Calculated properties

GeBi2SeTe3 [R3m, rhombohedral], +3.6% biaxial strain in the (11-20) plane
functional: r2SCAN+rVV10
lattice constant a: 4.363 Å
lattice constant c: 43.10 Å
density: 6.866 g/cm³
mean distance to the nearest neighbour: 2.958 Å
shortest distance from Ge to its first shell of neighbours: 2.820 Å
longest distance from Ge to its first shell of neighbours: 3.344 Å

GdIr2Ga2 [I4/mmm, tetragonal], +1% uniaxial strain along [001]
functional: HSE06
net moment: 1.44 μB per atom

CaMg3P2N6 [P1, triclinic]
functional: optB86b-vdW
hole mass (harmonic mean over directions): 1.341 m_e

Mg2NbRh4In [P4/mmm, tetragonal]
functional: PET-OMat-S (machine-learned potential)
lowest optical phonon at the zone centre (negative if imaginary): 108.9 cm⁻¹

Ti3Mo2 [R-3m, rhombohedral], +1% biaxial strain in the (0001) plane
functional: optB88-vdW
density of states within about 0.2 eV of the Fermi level: 1.324 states/eV per atom
energy relative to the unstrained cell: 2.556 meV/atom
mean in-plane stress, positive in tension: 2.668 GPa

NaN3 [I4/mcm]
functional: HSE06
computed smallest direct gap: 4.950 eV

FeSi-type RuSi, -1.5% uniaxial strain along [001]
functional: CHGNet 0.3.0 (machine-learned potential)
lowest optical phonon at the zone centre (negative if imaginary): 70.31 cm⁻¹

Ba3VSe5 [I4/mcm, tetragonal]
functional: PBEsol
remark: without LO-TO splitting
top optical phonon: 359 cm⁻¹

Fr2CsK3Cl6 [C2/m]
functional: r²SCAN
density: 3.353 g/cm³
mean distance to the nearest neighbour: 3.267 Å
lattice constant a: 8.122 Å
lattice constant b: 14.07 Å
lattice constant c: 8.331 Å
β of the conventional cell: 109.0 °

Zn3S2Te [R3m]
functional: PET-OMAD-S (machine-learned potential)
remark: without LO-TO splitting
top optical phonon: 329 cm⁻¹

BN [Fmm2, orthorhombic]
functional: rev-vdW-DF2
computed smallest direct gap: 4.497 eV
measured: BN (hexagonal (layered), P63/mmc): smallest direct gap 6.42 eV (film, 300 K, photocurrent excitation spectroscopy)

CaZrBi2 [R-3m, rhombohedral], +2.4% uniaxial strain along [1-100], other dimensions held
functional: r²SCAN
lowest optical phonon at the zone centre (negative if imaginary): 82.84 cm⁻¹

CsAgAsCl6 [C2]
functional: r2SCAN+SOC
remark: doubtful: the average over energy may be far from the value at the Fermi level itself, and can even change the other way
density of states within about 0.2 eV of the Fermi level: 0.580 states/eV per atom

Mg2ScZrAu2Cu2 [P-4m2, tetragonal], on the lattice of Mg2ScZrAu2Ag2
functional: PBEsol
resistivity from phonons at 300 K (in the basal plane): 38.37 μΩ cm
resistivity from phonons at 300 K (along c): 32.58 μΩ cm
electron-phonon coupling constant λ: 0.660
electrons' mean free path at 300 K: 3.666 nm

YTlSe2 [P6_3/mmc, hexagonal], -1% biaxial strain in the (0001) plane
functional: r²SCAN
remark: without LO-TO splitting
top optical phonon: 234 cm⁻¹

HfMoNi6 [P-6m2, hexagonal]
functional: PET-OMat-S (machine-learned potential)
elastic constant C44: 69.20 GPa
Poisson's ratio (Hill average): 0.320
longitudinal speed of sound in a polycrystal: 5.453 km/s
transverse speed of sound in a polycrystal: 2.804 km/s
elastic Debye temperature: 405.2 K

ZrWO4 [Pc, monoclinic]
functional: r²SCAN
remark: doubtful: two programs disagree under PBEsol
mean distance from the W site to its 7 nearest neighbours: 2.076 Å

BaHfAu2Ga2 [Amm2, orthorhombic]
functional: HSE06
density of states within about 0.4 eV of the Fermi level: 0.346 states/eV per atom

Lu5ScBi3Te3 [Cm, monoclinic]
functional: PBEsol
density of states within about 0.4 eV of the Fermi level: 0.446 states/eV per atom
highest zone-centre vibration of the computed cell: 180.9 cm⁻¹
energy of mixing from Sc2BiTe and Lu2BiTe in the R-3m structure: 0.205 meV/atom

Mg4LiAg2 [R-3m, rhombohedral]
functional: r²SCAN
density of states within about 0.2 eV of the Fermi level: 0.352 states/eV per atom

epsilon1-Cu3Ge [Pmmn]
functional: r²SCAN
density of states within about 0.2 eV of the Fermi level: 0.265 states/eV per atom

LaAu5F8 [I-4m2, tetragonal]
functional: r²SCAN
lowest optical phonon at the zone centre (negative if imaginary): -36.77 cm⁻¹

Y2O [P6_3mc, hexagonal]
functional: MACE-MPA-0 (machine-learned potential)
remark: without LO-TO splitting
top optical phonon: 243 cm⁻¹

MnPdNi4 [F-43m]
functional: HSE06
net moment: 1.20 μB per atom